Formula; Space group; Case; Functional; Remark; Result; experiment
GdF3; Pnma; (010) surface, 10.4 Å film; DFT-HSE06; -; maximum local spin moment 6.845 μB; -
CoPd; P3m1, no. 156; -; vdW-DF-cx; -; "electronic DOS in a window of about ±0.4 eV centered on the Fermi energy 1.077 states/eV per atom; spin polarization P close to the Fermi level -47.78 %; maximum local spin moment 1.796 μB"; Co0.5Pd0.5 (alloy, Fm-3m): ordered moment 1.97 μB (for Co, magnetic diffuse neutron scattering)
MoO2; R3m, no. 160; selenium substituting for oxygen (site 1 of 2), 1-in-24 replacement; HSE06+D3(BJ); -; "computed largest gap near EF 1.219 eV; computed E_gap (HOMO-LUMO) 1.219 eV"; -
Y3Cu4Zn2(110) slab; C2/m, no. 12; 7.8 Å thick; DFT-HSE06; doubtful: it includes the strain energy of another functional's geometry; surface energy 1.2 J/m2; -
GaAl3P2As2; P-4m2; neutral Al vacancy (next to 2 As and 2 P), 32-atom cell, from the pure elements; PBEsol+D3(BJ); doubtful: it includes the strain energy of another functional's geometry; formation enthalpy 4.4 eV; -
Zr2PdS4; I41/amd, no. 141; neutral sulfur interstitial, supercell size: 28 atoms, reference: pure elements; MS0; doubtful: it includes the strain energy of another functional's geometry; formation enthalpy 1.0 eV; -
PdCuAl2; P4/mmm, no. 123; cobalt substituting for copper, 1-in-8 replacement; DFT-r2SCAN; -; electronic DOS in a window of about ±0.4 eV centered on the Fermi energy 0.250 states/eV per atom; -
CaCoNiGe2; I-4m2; neutral Co vacancy, 25-atom cell, from the pure elements; PET-OMat-S (machine-learned potential); -; formation enthalpy 0.5 eV; -
NaTl3Cu4Te2O12; C2/m, no. 12; -; PBEsol+DMFT; not the ground state; "largest paramagnetic-state d-shell local moment at long times 0.873 μB; largest unscreened (instantaneous) d-shell local moment 0.948 μB"; -
CuO; P42/mmc; W substituting for Cu, 1 in 16; DFT-PBEsol; -; substitution energy E_sub -0.5 eV; -
Ca2RuCuO6; R3, no. 146; -; SevenNet-l3i5 (machine-learned potential); -; V/N 12 Å^3/atom; -
Heusler Co2MnGa; Fm-3m, no. 225; -; DFT-PBEsol; -; lattice parameter along the a axis 5.636 Å; a = 5.77 Å (L21 full Heusler, 300 K, powder XRD)
ordered Sn0.25Ge0.3125Si0.4375; Cm, no. 8; carbon substituting for silicon (site 1 of 7), 1-in-14 replacement; DFT-r2SCAN; -; electronic DOS in a window of about ±0.4 eV centered on the Fermi energy 0.071 states/eV per atom; -
Bi3SbS3Te3; Cm; neutral Cu interstitial, 30-atom cell, from the pure elements; r2SCAN+D3(BJ)-ATM; -; formation enthalpy 1.1 eV; -
A15 Nb3Al; Pm-3n; -; LAK; -; electronic DOS in a window of about ±0.4 eV centered on the Fermi energy 1.240 states/eV per atom; -
ScCu6O8; Fm-3m, no. 225; -; DFT-r2SCAN; -; electronic DOS in a window of about ±0.4 eV centered on the Fermi energy 0.421 states/eV per atom; -